Computed values

When rhombohedral Ge2GaSbSe5 (R3m) is calculated with rVV10, the calculated band gap is 0.00 eV.

When hexagonal Mg3ZnO4 (P-6m2) (+1% uniaxial strain along [11-20]) is calculated with r²SCAN, the calculated band gap is 2.99 eV.

In the lab, GaP (P63mc) shows a band gap of 2.19 eV (nanostructure, film, 10 K, photoluminescence excitation). We ran TASK on wurtzite gallium phosphide (P6_3mc) and found that its calculated band gap is 2.27 eV.

We ran HSE06 on triclinic TlTeS (P1) and found that its calculated band gap is 1.66 eV.

When orthorhombic ScZnRhO4 (Imma) (+1.5% biaxial strain in the (100) plane) is calculated with GW (G0W0 from PBE), the calculated band gap is 1.75 eV.

We ran vdW-DF-cx on orthorhombic Al4NP2As (Amm2) and found that its calculated band gap is 0.00 eV.

When rhombohedral Ti3Mo2 (R-3m) (+2% biaxial strain in the (0001) plane) is calculated with HISS, the calculated band gap is 0.00 eV.

When trigonal AlSiCN (P3m1) (at 2 GPa) is calculated with evGW0@r2SCAN, the calculated band gap is 4.88 eV.

When rhombohedral BeMn3Se4 (R3m) (on the lattice of BeZn3Se4) is calculated with SOGGA, the calculated band gap is 0.00 eV.

When tetragonal Mo5W (P4/mmm) is calculated with HISS, the calculated band gap is 0.00 eV.

We ran CAM-B3LYP on rhombohedral In5Al2P7 (R3m) and found that its calculated band gap is 4.38 eV.

When monoclinic magnesium pyrovanadate (C2/m) is calculated with M08-SO, the calculated band gap is 7.22 eV.

As measured, Rb2Te (phase not stated) has a band gap of 3.3 eV. We ran HSE06 on Rb2Te (P4/nmm) and found that its calculated band gap is 2.38 eV.

We ran DD-r2SCANH on tetragonal phosphonium bromide (P4/nmm) (+3% shear strain between [100] and [001]) and found that its calculated band gap is 6.54 eV.

When monoclinic PdAg4Sn (C2/m) is calculated with HSEsol, the calculated band gap is 0.00 eV.

When Sc2GaAlN4 (P2/m) is calculated with GW (G0W0 from r2SCAN), the calculated band gap is 2.35 eV.

We ran HSE06 on monoclinic YScSeS (Pm) and found that its calculated band gap is 0.00 eV.

When cubic Ni3SnN (Pm-3m) (+3% biaxial strain in the (111) plane, other dimensions held) is calculated with LAK, the calculated band gap is 0.00 eV.

In experiments on unstrained TiSi2 (C49, Cmcm), the band gap is 0 eV (metallic, no gap). We ran r²SCAN on C49-titanium disilicide (+2% biaxial strain in the (100) plane, other dimensions held) and found that its calculated band gap is 0.00 eV.

We ran PBEsol+SOC on trigonal Gd2CN2O2 (P-3m1) and found that its calculated band gap is 2.70 eV.

Measurements on unstrained NbS2 (2H, P63/mmc) find a band gap of 0 eV (a metal, no gap). When 3R-niobium disulfide (+1% biaxial strain in the (0001) plane) is calculated with rVV10, the calculated band gap is 0.00 eV.

When monoclinic RbCN (Cc) is calculated with HSE06, the calculated band gap is 7.02 eV.

We ran r²SCAN on tetragonal CaCoRuGe2 (I-4m2) and found that its calculated band gap is 0.00 eV.

When NaAuSrSe2 (P2/c) is calculated with OFR2, the calculated band gap is 2.25 eV.

We ran HSE06 on Ba2LaTaO6 (R-3) (+2.4% biaxial strain in the (10-10) plane, other dimensions held) and found that its calculated band gap is 5.01 eV.

We ran PBEsol on CaGaAlSe2S2 (P21) and found that its calculated band gap is 1.17 eV.

Experimentally, unstrained NiAl (CsCl structure, Pm-3m) has a band gap of 0 eV (metallic, no gap). We ran HSE06 on B2 nickel monoaluminide (+4.5% shear strain between [110] and [001]) and found that its calculated band gap is 0.00 eV.

When B5N3PAs (Imm2) is calculated with r²SCAN, the calculated band gap is 0.71 eV.

When tetragonal Cu2TlGaSe4 (I-4) is calculated with HSE06, the calculated band gap is 0.43 eV.

When tetragonal YInAl2N4 (I-4) (+1.5% biaxial strain in the (001) plane) is calculated with HSE06, the calculated band gap is 2.97 eV.

We ran r²SCAN on GaO (Imm2) and found that its calculated band gap is 2.09 eV.

We ran HSE06 on tetragonal CaNiAgSi2 (I-4m2) (on the lattice of CaNiCuSi2) and found that its calculated band gap is 0.00 eV.